Simulation summary

[HSE06+D3(BJ)] VZnBr4 (space group C2/m) (remark: not the ground state): lowest optical phonon frequency at Γ (imaginary shown as negative) = 75.31 1/cm
[GGA-PBEsol] MgCa3O4 (space group Cmmm), +1.6% uniaxial strain along [001], other dimensions held: lowest optical phonon frequency at Γ (imaginary shown as negative) = 118.0 1/cm, one-third of the trace of the high-frequency dielectric tensor = 3.799, orientationally averaged refractive index in the long-wavelength limit = 1.949
[GAM] BaO2 (space group Cmcm) (remark: doubtful: it relaxed to a cell whose proportions differ from the given one's by over 8%): lowest optical phonon frequency at Γ (imaginary shown as negative) = 92.95 1/cm, one-third of the trace of the high-frequency dielectric tensor = 3.007, orientationally averaged refractive index in the long-wavelength limit = 1.734; vs lab value: BaO2 (I4/mmm): refractive index = 1.775 (at 589 nm, middle principal value)
[GGA-PBEsol] VYO4 (space group I41/amd), +1.5% uniaxial strain along [001]: lowest optical phonon frequency at Γ (imaginary shown as negative) = 91.50 1/cm, directionally averaged lattice thermal conductivity κL at 300 K = 6.696 W/(m K), lattice thermal conductivity perpendicular to the c axis at 300 K = 5.923 W/(m K), κL along the c axis at 300 K = 8.241 W/(m K), mean κ_lat of the monoisotopic crystal at T = 300 K = 6.703 W/(m K); vs lab value: VYO4 (I41/amd): thermal conductivity = 9.5 W/(m K) (single crystal, along c, undoped, approximate literature average); unstrained VYO4 (I41/amd): thermal conductivity = 8.9 W/(m K) (in the basal plane, 295 K, quasi-one-dimensional flash method)
[MACE-MPA-0 (machine-learned potential)] Pt2YLa (space group Amm2), +1.6% biaxial strain in the (001) plane: lowest optical phonon frequency at Γ (imaginary shown as negative) = 60.60 1/cm
[GGA-PBEsol] Mg2Rh (space group C2/c): lowest optical phonon frequency at Γ (imaginary shown as negative) = 75.32 1/cm, electron-phonon interaction constant lambda = 0.259, electron mean free path (EMFP) at 300 K = 10.99 nm
[r²SCAN] Pd2TlRbCs2S4 (space group Cm), +3.38% shear strain between [001] and [010]: lowest optical phonon frequency at Γ (imaginary shown as negative) = 34.14 1/cm, one-third of the trace of the high-frequency dielectric tensor = 6.234, orientationally averaged refractive index in the long-wavelength limit = 2.497
[HSE06+D3(BJ)] Re2S3Te (space group Pm): lowest optical phonon frequency at Γ (imaginary shown as negative) = 115.2 1/cm
[r²SCAN] Na2HgSiTe4 (space group I-42m): lowest optical phonon frequency at Γ (imaginary shown as negative) = 25.18 1/cm
[SevenNet-l3i5 (machine-learned potential)] Zn3Cd4S6Se (space group R3m), +1% biaxial strain in the (0001) plane, other dimensions held: lowest optical phonon frequency at Γ (imaginary shown as negative) = 23.44 1/cm
[SevenNet-l3i5 (machine-learned potential)] Ir5Ru (space group Cmmm), +3% biaxial strain in the (001) plane: lowest optical phonon frequency at Γ (imaginary shown as negative) = 63.32 1/cm
[r²SCAN] CrTe2 (space group Pa-3) (remark: doubtful): lowest optical phonon frequency at Γ (imaginary shown as negative) = 35.33 1/cm